crystal	symmetry	case	functional	calculated VBM–CBM gap [eV]	experimental value
Pb3ZrHf2O9	P4/mmm	-	GLLB-SC	4.64	-
10H-ZnS	-	3 GPa	r2SCAN+D3(BJ)-ATM	2.93	ZnS (zincblende, F-43m) at ambient pressure: band gap = 3.7 eV (300 K)
SbSBr	-	nanosheet, at the lattice parameters of NiSBr	LDA	0.00	-
GaAlO3	R-3	R-3 site ordering, fraction of unlike pairs = 62%	LDA	3.46	GaAlO3 (alloy, R-3c): band gap = 6.45 eV (film, XPS energy-loss onset)